DFT results

According to PET-MAD-S 1.6 (machine-learned potential), tetragonal Li₂TiWO₆ (space group P4/m, No. 83) (remark: without LO-TO splitting) has a highest-frequency Γ mode without LO–TO splitting of 887 cm⁻¹.

At the PET-OMat-S+D3(BJ) (machine-learned potential) level, orthorhombic ordered Sc₀.₈In₀.₂N (space group Immm, No. 71) (remark: without LO-TO splitting) shows a highest-frequency Γ mode without LO–TO splitting of 629 cm⁻¹.

At the rev-vdW-DF2 level, orthorhombic BN (space group Fmm2, No. 42) (-1% strain applied along the [010] axis) (remark: without LO-TO splitting) shows a highest-frequency Γ mode without LO–TO splitting of 1347 cm⁻¹. Measurements on unstrained BN (hexagonal, AA' stacking, P63/mmc) find a highest zone-centre phonon of 1366 cm⁻¹ (Raman spectroscopy).

According to MACE-MPA-0 (machine-learned potential), cubic AgNi₂In (space group F-43m, No. 216) (remark: without LO-TO splitting) has a highest-frequency Γ mode without LO–TO splitting of 180 cm⁻¹.

According to PET-MAD-S 1.6 (machine-learned potential), orthorhombic ordered Hf₁.₅Zr₀.₅N (space group Amm2, No. 38) (remark: without LO-TO splitting) has a highest-frequency Γ mode without LO–TO splitting of 553 cm⁻¹.

At the PBE level, rhombohedral ordered Cd₀.₅Mg₀.₅S₀.₅Te₀.₅ (space group R3m, No. 160) (+3% (10-10) biaxial strain, out-of-plane dimension fixed) (remark: without LO-TO splitting) shows a highest-frequency Γ mode without LO–TO splitting of 235 cm⁻¹.

According to SevenNet-l3i5 (machine-learned potential), cubic Ti₃NbN₄ (space group Pm-3m, No. 221) (remark: without LO-TO splitting) has a highest-frequency Γ mode without LO–TO splitting of 541 cm⁻¹.

According to PBE, B2AsSb (space group P3m1) (-2.4% biaxial strain in the (0001) plane, other dimensions held) (remark: without LO-TO splitting) has a highest-frequency Γ mode without LO–TO splitting of 679 cm⁻¹.